Calculated properties

| Formula | Symmetry | Case | observed | Functional | Remark | Magnetic moment per atom [μB/atom] |
|---|---|---|---|---|---|---|
| trigonal MgCoO2 | P3m1, No. 156 | - | - | DFT (PBE) | not the ground state | 0.75 |
| tetragonal ScTiAl2O6 | I-42m, No. 121 | at 5 gigapascals | - | DFT-LDA | - | 0.09 |
| orthorhombic Fe4CdB4Pb | Cmmm, No. 65 | - | - | r2SCAN meta-GGA | - | 0.68 |
| Sr2ZrRuO6 | I4/m | +2% uniaxial strain along [001] | - | DFT (PBE) | - | 0.20 |
| KNaNiF4 | Fmm2 | at 2.5 GPa | - | DFT (PBE) | - | 0.00 |
| B8 FeO | P63/mmc | +1.5% uniaxial strain along [11-20] | - | DFT (PBEsol) | - | 0.00 |
| tetragonal SrCaMn2Bi4 | P4mm, No. 99 | ε = +2.4% along [100], all other strain components zero | - | DFT (PBEsol) | not the ground state | 0.98 |
| L10 NiFe | - | - | NiFe (alloy, Fm-3m): saturation moment per atom 1.64 μB (magnetic induction) | DFT-LDA | - | 1.55 |
| orthorhombic CaMnSbBr | Pmm2, No. 25 | - | - | DFT (PBEsol) | not the ground state | 1.23 |
| monoclinic Pd3Ni5 | Pm, No. 6 | - | - | DFT (PBEsol) | - | 0.54 |
| hexagonal TiAs | P63/mmc, No. 194 | - | - | r2SCAN meta-GGA | - | 0.25 |
| MnGa4 | Im-3m | -2% uniaxial strain along [110] | - | DFT (PBE) | - | 0.00 |